With HSE, we obtain for D022 Al3Nb (-1% [100] uniaxial strain) (remark: without LO-TO splitting) an ω_max(Γ) of 369 cm⁻¹.

Calculations on AlInAsSb (P3m1) with r²SCAN (remark: without LO-TO splitting) yield an ω_max(Γ) of 345 cm⁻¹.

Calculations on HgZnSeS (Cc) (+1.2% uniaxial strain along [010]) with Stillinger-Weber (force field) (remark: without LO-TO splitting) yield an ω_max(Γ) of 431 cm⁻¹.

With GGA-PBEsol, we obtain for Pb4CdS3Se2 (I4mm) (+0.75% biaxial strain in the (110) plane) (remark: without LO-TO splitting) an ω_max(Γ) of 207 cm⁻¹.

Calculations on Ba3SSe2 (P-3m1) with r²SCAN (remark: without LO-TO splitting) yield an ω_max(Γ) of 208 cm⁻¹.

Calculations on GaK2H5 (P4/mmm) with SevenNet-0 (machine-learned potential) (remark: without LO-TO splitting) yield an ω_max(Γ) of 1423 cm⁻¹.

Calculations on Pb5Sn3O12 (P1) (-0.5% (001) biaxial strain) with r²SCAN (remark: without LO-TO splitting) yield an ω_max(Γ) of 628 cm⁻¹.

With MACE-MPA-0 (machine-learned potential), we obtain for TaYN2O (Pmc2_1) (remark: without LO-TO splitting) an ω_max(Γ) of 829 cm⁻¹.

Measurements on unstrained SiO2 (rutile (stishovite), P42/mnm) find a highest zone-centre phonon of 967 cm⁻¹ (Raman scattering). With GGA-PBEsol, we obtain for SiO2 (C222_1) (+1.5% [001] uniaxial strain) (remark: without LO-TO splitting) an ω_max(Γ) of 1231 cm⁻¹.

Calculations on GaInPAs (P3m1) with WC (remark: without LO-TO splitting) yield an ω_max(Γ) of 344 cm⁻¹.

Calculations on Sn3S5Se (P31m) (+0.75% (0001) biaxial strain) with HSE06+D3(BJ) (remark: without LO-TO splitting) yield an ω_max(Γ) of 340 cm⁻¹.

Calculations on GaSiSb (P-3m1) (lattice fixed to that of GaGeSb) with SevenNet-l3i5 (machine-learned potential) (remark: without LO-TO splitting) yield an ω_max(Γ) of 364 cm⁻¹.

Calculations on HgSn3Te3Se (Amm2) (on the lattice of PbSn3Te3Se) with GGA-PBEsol (remark: without LO-TO splitting) yield an ω_max(Γ) of 129 cm⁻¹.

With r²SCAN, we obtain for CaNaAt3 (P6_3/mmc) (remark: without LO-TO splitting) an ω_max(Γ) of 228 cm⁻¹.

With HISS, we obtain for WVGe4 (C2/m) (remark: without LO-TO splitting) an ω_max(Γ) of 300 cm⁻¹.

Calculations on Pt2SnHfSe8 (P2/m) (+2.4% uniaxial deformation along [100], cell otherwise fixed) with r²SCAN+D3(BJ) (remark: without LO-TO splitting) yield an ω_max(Γ) of 235 cm⁻¹.